Calculated properties

Compound, Space group, System, expt., Functional, Remark, Result
IrPTe, "P213, #198", -, -, SG4, doubtful: it includes the strain energy of another functional's geometry, energy of formation -0.57 eV/atom
La2Rh2Pd, Immm, -, -, hybrid DFT (HSE06), -, calculated band gap 0.00 eV
B2 RhGa, "Pm-3m, #221", -, volume 13.55 Å³/atom (diffraction), MACE-MPA-0 (machine-learned potential), -, volume 14.0 Å³/atom
Al2MnWO8, "Cmmm, #65", "V(O)^0 center (next to 1 Al, 1 Mn and 1 W), 48-site supercell", -, DFT (r2SCAN), -, net spin moment of the cell 12 μB; largest spin moment on one atom 3.275 μB
NiAgCu4Al2, "R3m, #160", "(11-20) surface, 6.2 Å thick film", -, hybrid DFT (HSE06), doubtful: it includes the strain energy of another functional's geometry, surface energy 1.34 J/m2
CdGa2GeO6, C2/c, "(001) surface, 5.2 Å film", -, vdW-DF2, -, ionization energy 7.22 eV
YTaIr2Sb2, "Pmn21, #31", -, -, SCAN+rVV10, doubtful, mean electron mass 0.71 m_e
NiPt, "P3m1, #156", "(11-20) surface, 8.0 Å thick film", "bulk Pt0.5Ni0.5 (alloy, disordered fcc, Fm-3m): band gap 0 eV (a metal, no gap)", DFT (LDA), -, calculated band gap 0.00 eV
Co2PtNi2, -, "(10-11) film, about 9 Å thick (on the ordered crystal's own axes)", -, DFT (LDA), -, net moment 1.02 μB/atom
Fe5Pt4Pd, "P4/mmm, #123", -, -, hybrid DFT (HSE06), -, density of states within about 0.2 eV of the Fermi level 0.410 states/eV per atom; spin polarisation near the Fermi level -49.64 %; largest spin moment on one atom 3.443 μB
CaRhP, "I41md, #109", -, -, PET-MAD-S 1.6 (machine-learned potential), -, shear modulus (Hill average) 36.64 GPa; Young's modulus (Hill average) 99.12 GPa; elastic constant C11 155.5 GPa; elastic constant C12 62.13 GPa; elastic constant C13 102.1 GPa; elastic constant C33 195.6 GPa
Mg2CoH5, "P4/nmm, #129", "V(H)^0 center (site 2 of 2), 32-site supercell", -, revTPSS, "doubtful: the moment doesn't fit the electron count, so bands are partly filled on this k-mesh", net spin moment of the cell 0.884 μB; largest spin moment on one atom 0.373 μB
HfVCo4, "F-43m, #216", "Zr(Hf) center, on 1 of 4 sublattice sites", -, OFR2, -, density of states within about 0.4 eV of the Fermi level 1.322 states/eV per atom; spin polarisation near the Fermi level 1.66 %; largest spin moment on one atom 1.430 μB
Pt2NiCu9, "P-3m1, #164", "(0001) surface, 6.3 Å thick film", -, DFT (r2SCAN), -, mean distance to the nearest neighbour 2.527 Å; distance between the film's outermost nuclei 4.136 Å; shortest distance between two atoms 2.521 Å
SrPtAs, "I41md, #109", "(100) surface, 12.8 Å thick film", -, PET-MAD-S 1.6 (machine-learned potential), -, surface energy 0.92 J/m2
LaRhGe, "P63/mmc, #194", "(11-20) surface, 6.4 Å thick film", -, DFT (r2SCAN), -, mean distance to the nearest neighbour 2.659 Å; distance between the film's outermost nuclei 4.276 Å; shortest distance between two atoms 2.343 Å
Sr4ZnIn, -, "(110) film, about 8 Å thick, with Cd for the outermost In", -, optB88-vdW, -, density of states within about 0.2 eV of the Fermi level 0.844 states/eV per atom
Zr4Au3In, P4/mmm, "neutral Au interstitial, 32-atom cell", -, DFT (LDA), -, density of states within about 0.4 eV of the Fermi level 0.923 states/eV per atom
α-SrUO4, -, "(11-20) surface, 3.9 Å thick film", -, HISS, -, calculated band gap 4.72 eV
SrPdSn3, "I4mm, #107", "V(Pd)^0 center, 25-site supercell", -, DFT (PBEsol), -, density of states within about 0.4 eV of the Fermi level 0.358 states/eV per atom
ScCuO2, -, "slab cut parallel to the (11-20) plane, roughly 10 Å in thickness, outermost Sc sites occupied by In", -, optPBE-vdW, -, ionization energy 4.73 eV
hexagonal ZnTe, "P63mc, #186", "Ni(Zn) center, on 1 of 18 sublattice sites", -, PBEsol+DMFT, -, largest lasting moment of a d shell in the paramagnet 0.790 μB; largest instantaneous moment of a d shell 1.045 μB
YWN3, "Pmc21, #26", "(010) surface, 11.8 Å thick film", -, DFT (r2SCAN), -, electron affinity 3.50 eV
RaSr2F6, I4/mmm, "(100) surface, 6.3 Å film", -, hybrid DFT (HSE06), -, surface energy 0.49 J/m2